Simulation summary

Calculations on KIrSe2 [R3m] with RPA@r²SCAN yield an enthalpy of formation of -0.7 eV atom⁻¹. Calculations on CaZnSi2N4 [I-4] with Hartree-Fock yield a calculated minimum direct energy gap of 12.35 eV. Calculations on W₃V₂Ti₂ [R3̄m] with r²SCAN+D3(BJ) yield a volume per atom of 15 Å³/atom. Measurements on GaRh (Pm-3m) find a volume of 13.55 Å³/atom (diffraction). Calculations on CsCl-type GaRh with PBEsol yield a volume per atom of 13 Å³/atom. Calculations on ZrSn2O6 [P-31m] with r²SCAN yield a unit cell dimension a of 5.267 Å, a c of 4.579 Å, a D_calc of 6.411 g/cm³ and a ⟨dNN⟩ of 2.074 Å. With HSE06, we obtain for Au2InAlS2Se2 [P1] a lowest optical-branch frequency at the BZ center (negative for an imaginary mode) of 44.01 cm-1. With PBEsol, we obtain for Cd₄SeO₃ [P4̄3m] a polycrystalline transverse sound velocity of 1.416 km/s and a Debye temperature ΘD from the average sound velocity of 180.5 K. With SevenNet-0 (machine-learned potential), we obtain for InK₃I₄ [I4/mmm] (+3% uniaxial strain along [100]) a volume per atom of 48 Å³/atom. With PBEsol, we obtain for Cu2CdGeSeTe3 [Cm] (remark: without LO-TO splitting) a top zone-centre optical mode of 233 cm-1. With rVV10, we obtain for ZrS₂Br₂ [C2/m] (+2% biaxial strain in the (001) plane) (remark: without LO-TO splitting) a top zone-centre optical mode of 514 cm-1. With PBEsol+D3, we obtain for Cs₂GeP₂ [Ibam] (-1.2% biaxial strain in the (100) plane) an E_strained − E_unstrained of 1.659 meV/atom and a mean in-plane stress σ∥ (positive = tensile) of -0.713 GPa. Calculations on AlV [P2₁/m] with PBEsol yield an electrical resistivity at 300 K of 29 μΩ cm.